Within AM05, L12 Ni3Fe (space group Pm-3m) (+1.2% biaxial strain in the (001) plane) is found to have a magnetic moment per atom of 1.2 μB/atom. Experimentally, unstrained Ni3Fe (Cu3Au type, Pm-3m) has a saturation moment per atom of 1.2 μB (ordered, approximate). CaCr₂O₆Y (space group Pmn2₁, orthorhombic) was studied in PBE+U, where its magnetic moment per atom equals 0.5 μB/atom. BaFe2P2O8 (space group P-1) was studied in PBE+U, where its magnetic moment per atom equals 0.0 μB/atom. Li₂Mn₃NiO₈ (space group R3̄m, rhombohedral) (-0.5% biaxial strain in the (0001) plane) was studied in r²SCAN (remark: not the ground state), where its magnetic moment per atom equals 0.8 μB/atom. Experiment gives unstrained LiNi0.5Mn1.5O4 (alloy, spinel) a saturation moment per atom of 0.469 μB (4.2 K). Mn3ZnF8 (space group P-42m) was studied in PBEsol, where its magnetic moment per atom equals 0.4 μB/atom. Within MS2, CuH₁₂N₂O₆Sn (space group P1̄, triclinic) (-3% biaxial strain in the (100) plane) is found to have a magnetic moment per atom of 0.0 μB/atom. A freestanding sheet of AsMn₂PS₆ (+3% biaxial strain in its plane) was studied in PBEsol, where its magnetic moment per atom equals 0.4 μB/atom. Within PBE+U, CuO₆Sr₃V (space group R3̄c, rhombohedral) is found to have a magnetic moment per atom of 0.0 μB/atom. MoVSe4 (space group Cmmm) was studied in LDA, where its magnetic moment per atom equals 0.0 μB/atom. Within LDA, nickel(II) bromide (NiBr₂) (space group P3̄m1, trigonal) is found to have a magnetic moment per atom of 0.7 μB/atom. FeO₆Sr₂Ti (space group Fm3̄m, cubic) (on the lattice of Sr2HfFeO6) was studied in LAK, where its magnetic moment per atom equals 0.4 μB/atom. Within PBE, In₆MoTa (space group P4/mmm, tetragonal) (+1.5% biaxial strain in the (100) plane) is found to have a magnetic moment per atom of 0.1 μB/atom. A freestanding sheet of SSeV was studied in WC, where its magnetic moment per atom equals 0.2 μB/atom. Within LDA, TiZn₂ (space group Fd3̄m, cubic) is found to have a magnetic moment per atom of 0.3 μB/atom. Within LDA, TiVS2Te2 (space group P3m1) (on the lattice of MoVS2Te2) is found to have a magnetic moment per atom of 0.0 μB/atom. Within PBE, Br₃Ni (space group R3̄, rhombohedral) is found to have a magnetic moment per atom of 0.2 μB/atom. Within LDA, Co₂Ru (space group P3̄m1, trigonal) is found to have a magnetic moment per atom of 0.9 μB/atom. Within revTPSS, CoPd (space group R-3m) (+2.25% uniaxial strain along [0001], other dimensions held) is found to have a magnetic moment per atom of 1.1 μB/atom. Measurements on unstrained CoPd (alloy, Fm-3m) find a saturation moment per atom of 1.165 μB (magnetic induction). Pd3Ni5 (space group Pm) (+1.2% biaxial strain in the (001) plane) was studied in AM05, where its magnetic moment per atom equals 0.6 μB/atom. As₆Co₃NiSb₂ (space group P2/m, monoclinic) was studied in PBE, where its magnetic moment per atom equals 0.0 μB/atom. Within LDA+U, BaCrCuO₅Y (space group P4mm, tetragonal) is found to have a magnetic moment per atom of 0.4 μB/atom. Mn₅Si₃ (space group P6₃/mcm, hexagonal) (on the lattice of Nb5Si3) was studied in PBE, where its magnetic moment per atom equals 1.8 μB/atom. Within r²SCAN, Fe₂MnPd₃ (space group Pmmm, orthorhombic) is found to have a magnetic moment per atom of 1.9 μB/atom. CoF₄Na (space group Cmmm, orthorhombic) (-0.5% biaxial strain in the (001) plane) was studied in PBE, where its magnetic moment per atom equals 0.7 μB/atom.